DFT results

## CdCl<sub>6</sub>CsTl in P312, No. 149, under biaxial strain of -1.5% in the (0001) plane
DFT-PBEsol results
static permittivity: 7.3

## Al<sub>5</sub>AsN<sub>2</sub>P<sub>2</sub> in I-4m2, No. 119
DFT-PBEsol results
static permittivity: 12.7

## alpha-quartz GeO<sub>2</sub> in P3<sub>1</sub>21, No. 152, under biaxial strain of +3% in the (0001) plane
r2SCAN+D3(BJ) results
static permittivity: 5.9
measured: unstrained GeO2 (P42/mnm): static permittivity = 14.5 (single crystal, in the basal plane, infrared reflectance)

## LuAuO2 in P63/mmc
DFT-PBEsol results
static permittivity: 12.4